First-principles data

(11-20) BiSbTe surface (P3m1), thickness t = 4.4 Å | PBEsol | WF 4.3 eV
WMo (Imma), (001) surface, 8.9 Å film | PBE | WF 4.7 eV
(110) Zr2OsCu surface (P4/mmm), thickness t = 4.6 Å | PBE | WF 3.9 eV
Y2BNBr2, substitutional O on the N site (O_N) in a sheet, 1/4 substitution | vdW-DF-cx | WF 4.4 eV
tantalum disilicide (TaSi2), (0001) film, thickness ~9 Å, Zr replacing the outermost Ta atoms | PBEsol | WF 3.5 eV
Au3CuIn2 (P4mm), (110) surface, 7.5 Å film | PBEsol | WF 4.6 eV
molybdenum diselenide (MoSe2), substitutional Fe on the Mo site (Fe_Mo) in a sheet, +0.5% in-plane biaxial strain, 1 in 12 substituted | PBEsol | WF 4.6 eV
(10-10) ordered Ga0.5Al0.5 surface (R-3m), thickness t = 6.7 Å | PBEsol | WF 4.2 eV
RbHg2 (Imma), (100) surface, 10.6 Å film | PBEsol | WF 2.8 eV
Ca6AuMg (C2/m), (100) surface, 5.9 Å film | PBEsol | WF 1.7 eV
(100) ordered TiGe0.5Si1.5 surface (C2), thickness t = 6.3 Å | PBEsol | WF 4.3 eV
1T-titanium diselenide (P-3m1), sheet, 2-layer-thick film | PBE+rVV10L | WF 5.4 eV
(001) AuIn2Sb2 surface (P2/c), thickness t = 11.4 Å | PBEsol | WF 4.3 eV
dihafnium sulfide (Hf2S) (P63/mmc), (10-10) surface plane, thickness t = 5.9 Å | PBE | WF 4.0 eV
(110) CoNiSi2 surface (P4/mmm), thickness t = 11.8 Å | PBE | WF 4.8 eV
AuCuSn2 (P-3m1), (11-20) surface, 6.5 Å film | PBEsol | WF 4.4 eV
Cu2Al3, (010) film, about 9 Å thick ({331} on the underlying cubic axes), with Mg for the outermost Al | r2SCAN | WF 3.8 eV
Zr3CN2 (P-3m1), (10-10) surface, 5.6 Å film | PBE | WF 3.6 eV
NiCo2Si6 (Immm), (100) surface, 3.8 Å film | LDA | WF 4.9 eV
(010) HfWO4 surface (Cmmm), thickness t = 10.4 Å | PBEsol (remark: doubtful: the run may have ended in a false, metastable or unconverged electronic or spin state) | WF 3.5 eV
tetragonal BaFe2As2 (I4/mmm), (101) surface, 7.6 Å film | PW91 (remark: doubtful) | WF 3.2 eV; vs lab value: BaFe2As2 (122-type iron arsenide, I4/mmm): work function = 1.8 eV ((001) face, photoemission spectroscopy)
niobium disulfide (NbS2) (P63/mmc), sheet, 2-layer-thick film | LDA | WF 6.4 eV
(001) NbPS surface (Immm), thickness t = 17.9 Å | PBEsol | WF 5.1 eV
(100) rutile vanadium dioxide surface, thickness t = 6.8 Å | r2SCAN | WF 6.0 eV; vs lab value: VO2 (P21/c): work function = 4.81 eV
silver(II) oxide (AgO) (P42/mmc), (101) surface plane, thickness t = 11.1 Å | r2SCAN+D3(BJ) | WF 5.5 eV
BiVS2Se2 (Pm), sheet, 2-layer-thick film | vdW-DF-C09 | WF 5.6 eV
nickel disilicide (NiSi2) (Fm-3m), (110) surface plane, thickness t = 7.7 Å | r2SCAN | WF 4.6 eV; vs lab value: NiSi2 (Fm-3m): work function = 5.03 eV
purple plague (Al2Au), (111) surface plane, thickness t = 10.4 Å | LDA | WF 4.4 eV
MoSi2-type Ti2Zn (I4/mmm), (001) surface, 10.7 Å film | PBE | WF 4.0 eV
(110) RhNiAl2 surface (P4/mmm), thickness t = 8.4 Å | PBEsol | WF 4.9 eV
(10-10) hexagonal close-packed platinum surface, thickness t = 12.0 Å | PBE | WF 5.6 eV; vs lab value: Pt (fcc, Fm-3m): work function = 5.32 eV
TiW6 (C2/m), (110) surface, 13.0 Å film | LDA | WF 4.3 eV